PBE gives Ag3O4 (#225) a formation energy per atom of 0.06 eV/atom.
r2SCAN predicts that CoAs2O6 (#162) has a formation energy per atom of -1.31 eV/atom.
r2SCAN+U predicts that NaCo2O4 (Pmm2) has a formation energy per atom of -1.31 eV/atom.
r2SCAN predicts that Ti3Ru2Rh2Sn4 (#166) has a formation energy per atom of -0.52 eV/atom.
r2SCAN gives K2TeBr4 (#123) a formation energy per atom of -1.26 eV/atom.
rev-vdW-DF2 predicts that Tl2HgS2 (Cmce) has a formation energy per atom of -0.23 eV/atom.
r2SCAN+rVV10 predicts that RbLuHf2O6 (#164) has a formation energy per atom of -3.46 eV/atom.
HSEsol predicts that Ag2SiP2 (#122) has a formation energy per atom of -0.13 eV/atom.
r2SCAN gives Mg13Ni2Pb2 (#139) a formation energy per atom of -0.07 eV/atom.
r2SCAN+rVV10 predicts that Mg2OsH4 (#63) has a formation energy per atom of -0.35 eV/atom.
r2SCAN+rVV10 gives Zr3N2Se2Br2 (C2/m) a formation energy per atom of -1.55 eV/atom.
r2SCAN+U predicts that Mn6OF11 (#38) has a formation energy per atom of -2.83 eV/atom.
r2SCAN predicts that ZrBe2Si2 (#164) has a formation energy per atom of -0.25 eV/atom.
r2SCAN+rVV10 gives LaNd3Ge2S2 (#139) a formation energy per atom of -1.75 eV/atom.
r2SCAN+rVV10 gives BiB3S4Cl (P-1) a formation energy per atom of -0.55 eV/atom.
r2SCAN+D4 gives SbPO2F4 (#5) a formation energy per atom of -2.47 eV/atom.
r2SCAN+rVV10 predicts that Rb3Sc3Sn2Se10 (#12) has a formation energy per atom of -1.38 eV/atom.
r2SCAN+U predicts that Fr2UNpO6 (#225) has a formation energy per atom of -2.92 eV/atom.
PBE gives La7Pt9Bi2 (#65) a formation energy per atom of -1.06 eV/atom.
r2SCAN+U+rVV10 predicts that K2CuMnCl6 (#128) has a formation energy per atom of -1.63 eV/atom.
PBE predicts that Cs3AcCl6 (R-3) has a formation energy per atom of -2.25 eV/atom.
PBE gives Ba2Bi2Te (#69) a formation energy per atom of -1.02 eV/atom.
HSE06+D3 predicts that SO3I2Cl (P-1) has a formation energy per atom of -0.64 eV/atom.
r2SCAN+rVV10 predicts that TlAu3Se2 (P-3m1) has a formation energy per atom of -0.11 eV/atom.
r2SCAN gives CsCl-type ZrPd a formation energy per atom of -0.58 eV/atom. In experiments on ZrPd (Cm), the formation enthalpy is -122.6 kJ/mol (high-temperature mixing calorimetry at 1400 K).
r2SCAN predicts that MgFeH4 (Cmcm) has a formation energy per atom of -0.10 eV/atom.
r2SCAN predicts that Ba2SrTeO6 (#148) has a formation energy per atom of -2.56 eV/atom.
r2SCAN+rVV10 gives Li2ZnS2 (#115) a formation energy per atom of -1.26 eV/atom.
r2SCAN gives ZrCuZn (#91) a formation energy per atom of -0.25 eV/atom.
PBEsol predicts that YMn2B2 (#139) has a formation energy per atom of -0.38 eV/atom.
PBE predicts that Er4Pt7Al6 (#229) has a formation energy per atom of -1.13 eV/atom.
r2SCAN gives Na5Fe3O8 (#96) a formation energy per atom of -1.67 eV/atom.